Computed values

Experiment gives GaBO3 (R-3c) a volume of 8.53 Å³/atom (100 K, diffraction).
Q: What does DFT-PBEsol give for calcite-type GaBO3?
A: The volume is 8.6 Å³/atom.

Task: estimate the DFT (LDA) result for GaB2PAs2 (P3m1).
Answer: hole mass (harmonic mean over directions) 0.251 m_e